Formula & Space group & Theory & Atomic volume [Å³ per atom] & measured \\
\hline
FeAl3O6 & R-3 & r2SCAN+U & 8.9 & - \\
LaBi3Fe4O12 (lanthanum bismuth iron oxide) & Pm & r2SCAN meta-GGA & 12.0 & - \\
SrNiF4 (strontium nickel fluoride) & Cmc2_1 & r2SCAN+U & 13.4 & - \\
ordered Hf0.5Zr0.5O2 & I4_1md & r2SCANh & 12.6 & - \\
BaCaSn & Pnma & r2SCAN meta-GGA & 38.1 & - \\
Tl3NbS4 (thallium niobium sulfide) & P-43m & HSEsol & 54.3 & - \\
Fe2O3 (iron oxide) & R-3m & r2SCAN+U & 10.9 & Fe2O3 (R-3c): volume 10.06 Å³/atom (diffraction) \\
TbNi2Ga & Pmma & DFT (PBE) & 16.5 & - \\
FeGe2AsO8 & Immm & r2SCAN+U & 9.6 & - \\
LiGa2BrCl6 & Fdd2 & r2SCAN+rVV10 & 31.7 & - \\
LiLuTe2 & P-3m1 & r2SCAN+rVV10 & 27.2 & - \\
ZrTeBr6 & C2 & optB86b-vdW & 34.7 & - \\